{"compound": "SrH2", "space_group": "Fm-3m", "method": "r²SCAN", "average volume per atom [Å³ per atom]": 16.8, "experiment": "SrH2 (Pnma): volume = 14.93 Å³/atom (293 K, diffraction)"}
{"compound": "orthorhombic NiCaSi", "space_group": "Pnma, orthorhombic", "method": "r2SCAN+rVV10", "hyperbolic window width ΔE [eV]": 0.00, "C* value in CIELAB colour space": 3, "L* value": 68, "CIELAB red–green component": 1, "colour coordinate b*": -3, "minimum plasma energy over polarizations [eV]": 3.40}
{"compound": "monoclinic PaTlOCl4", "space_group": "C2/m, monoclinic", "method": "r2SCAN+rVV10", "formation enthalpy [eV atom⁻¹]": -2.30}
{"compound": "YSI", "space_group": "Pmmn", "method": "r2SCAN+D4", "ρ [g/cm^3]": 3.95, "E_hull (compound itself excluded from the hull) [meV/atom]": -18, "experiment": "YSI (hexagonal): density = 4.03 g/cm³ (X-ray density)"}